Compound & Space group & System & lab value & Functional & Result \\
\hline
CuAg$_{3}$S$_{2}$ & I4$_{1}$/a & (001) biaxial strain, ε = +0.8% & unstrained CuAg3S2 (jalpaite, I41/amd): band gap 1.05 eV (298 K, direct) & DD-r2SCANH & calculated lowest direct band-gap energy E$_{dir}$ 2.006 eV; median optical transition energy 4.895 eV \\
InAlLa$_{2}$O$_{6}$ & R$\bar{3}$ & - & - & HSE12s & calculated lowest direct band-gap energy E$_{dir}$ 6.336 eV; median optical transition energy 10.44 eV \\
MgSiO$_{3}$ orthopyroxene & - & - & band gap 8.8 eV (enstatite, 300 K, normal-incidence specular reflectance) & HSE06 & calculated lowest direct band-gap energy E$_{dir}$ 6.679 eV \\
TcRb$_{3}$O$_{4}$ & I$\bar{4}$2m & - & - & rev-vdW-DF2 & calculated lowest direct band-gap energy E$_{dir}$ 1.145 eV \\
ZrHfSiO$_{6}$ & P3m1 & using the HfZrTiO$_{6}$ cell parameters & - & r2SCAN & calculated lowest direct band-gap energy E$_{dir}$ 2.928 eV \\
C & C2/m & -0.5% uniaxial strain along [100] & unstrained C (Fd-3m): smallest direct gap 7.3 eV (ultraviolet reflectance with Kramers-Kronig analysis); unstrained C (diamond, Fd-3m): hole mass 0.75 m_e (298 K) & HSE06 & calculated lowest direct band-gap energy E$_{dir}$ 5.855 eV; hole effective mass m$_{h}$* harmonically averaged over directions 0.487 m₀ \\
GaSrSiH & P3m1 & - & - & HSE06 & calculated lowest direct band-gap energy E$_{dir}$ 1.756 eV \\
SrCaMg4Al4N8 & P1 & +1.5% biaxial strain in the (001) plane & - & vdW-DF2 & calculated lowest direct band-gap energy E$_{dir}$ 2.368 eV \\
CdPbSe$_{2}$ & P3m1 & 6 GPa & - & CAM-B3LYP & calculated lowest direct band-gap energy E$_{dir}$ 3.766 eV \\
IrCaNaH$_{6}$ & P4/nmm & (001) biaxial strain, ε = +1.6% & - & LDA & calculated lowest direct band-gap energy E$_{dir}$ 3.234 eV \\
NbSCl$_{2}$ & C2 & - & - & rev-vdW-DF2 & calculated lowest direct band-gap energy E$_{dir}$ 0.765 eV \\
MgK$_{2}$Cl$_{2}$I$_{2}$ & I4/mmm & 1 GPa & - & HSE06 & calculated lowest direct band-gap energy E$_{dir}$ 4.828 eV; median optical transition energy 9.330 eV \\
monoclinic BiSrO$_{3}$ & - & (010) in-plane biaxial strain of +3%, no out-of-plane cell relaxation & - & mBJ & calculated lowest direct band-gap energy E$_{dir}$ 1.490 eV \\
Se2S & P21 & -3.6% biaxial strain in the (001) plane, other dimensions held & - & DD-PBE0 & calculated lowest direct band-gap energy E$_{dir}$ 2.356 eV \\
La$_{2}$NOCl & P3m1 & using the Ac$_{2}$NOCl cell parameters & - & r2SCAN & calculated lowest direct band-gap energy E$_{dir}$ 2.750 eV \\
ZnTe & P6$_{4}$22 & (10$\bar{1}$0) biaxial strain, ε = -1% & unstrained ZnTe (F-43m): band gap 2.28 eV (298 K), hole mass 0.6 m_e (300 K) & HSE06 & calculated lowest direct band-gap energy E$_{dir}$ 1.268 eV; hole effective mass m$_{h}$* harmonically averaged over directions 0.212 m₀; elastic strain energy 1.864 meV atom⁻¹; average in-plane stress (tensile positive) -1.046 GPa \\
Zr$_{2}$SrBaAs$_{4}$O$_{16}$ & C2/m & - & - & HLE17 & calculated lowest direct band-gap energy E$_{dir}$ 3.817 eV \\
gamma-MgH$_{2}$ & Pbcn & uniaxial [010] strain of +1.6%, laterally clamped & - & TM & calculated lowest direct band-gap energy E$_{dir}$ 4.078 eV \\
LuSF & R$\bar{3}$m & under +3.38% shear between [0001] and [11$\bar{2}$0] & - & r2SCAN+D3(BJ)-ATM & calculated lowest direct band-gap energy E$_{dir}$ 3.548 eV \\
Cd$_{2}$Pb$_{3}$S$_{5}$ & R3m & using the Pb$_{3}$Zn$_{2}$S$_{5}$ cell parameters & - & rev-vdW-DF2 & calculated lowest direct band-gap energy E$_{dir}$ 0.986 eV \\
SnCd$_{2}$GeP$_{2}$As$_{2}$ & C2 & - & - & LMBJ & calculated lowest direct band-gap energy E$_{dir}$ 0.906 eV \\
HfAl$_{2}$BaO$_{6}$ & R$\bar{3}$ & - & - & HSE06 & calculated lowest direct band-gap energy E$_{dir}$ 5.632 eV; median optical transition energy 12.46 eV \\
ZrHf$_{2}$Pb$_{2}$O$_{8}$ & C2/m & - & - & r2SCAN & calculated lowest direct band-gap energy E$_{dir}$ 3.964 eV \\
SnTeS$_{4}$ & P2/m & under +1.5% shear between [100] and [010] & - & N12 & calculated lowest direct band-gap energy E$_{dir}$ 1.284 eV \\
C$_{10}$H$_{8}$N$_{6}$ & P2$_{1}$/c & - & - & LDA & calculated lowest direct band-gap energy E$_{dir}$ 3.324 eV \\
orthorhombic Cu$_{2}$BaSe$_{2}$ & - & (001) biaxial strain, ε = +2.4% & unstrained Cu2BaSe2 (Pnma): band gap 1.63 eV (diffuse reflectance) & M06-HF & calculated lowest direct band-gap energy E$_{dir}$ 6.925 eV \\
Hf2ZrSn2Se10 & P-3m1 & -1% biaxial strain in the (0001) plane & - & EV93 & calculated lowest direct band-gap energy E$_{dir}$ 1.230 eV \\
ZnPb$_{2}$CdO$_{4}$ & Imm2 & - & - & revTPSS & calculated lowest direct band-gap energy E$_{dir}$ 1.449 eV \\
Ga$_{2}$Mg$_{2}$S$_{5}$ & P$\bar{3}$m1 & (0001) biaxial strain, ε = -2% & - & HSE06+D3 & calculated lowest direct band-gap energy E$_{dir}$ 2.673 eV; elastic strain energy 8.271 meV atom⁻¹; average in-plane stress (tensile positive) -3.302 GPa \\
Na2SrSe2 & P-3m1 & +2% biaxial strain in the (11-20) plane & - & HSE06 & calculated lowest direct band-gap energy E$_{dir}$ 3.169 eV; hole effective mass m$_{h}$* harmonically averaged over directions 0.685 m₀; elastic strain energy 3.784 meV atom⁻¹; average in-plane stress (tensile positive) 1.179 GPa \\
C$_{10}$H$_{6}$Cl$_{2}$N$_{2}$S$_{2}$ & P$\bar{1}$ & 3 GPa & - & HSE06+D3(BJ) & calculated lowest direct band-gap energy E$_{dir}$ 3.064 eV; hole effective mass m$_{h}$* harmonically averaged over directions 3.242 m₀ \\
Zn$_{4}$CdS$_{3}$Se$_{2}$ & I$\bar{4}$m2 & - & - & HSE06 & calculated lowest direct band-gap energy E$_{dir}$ 2.541 eV \\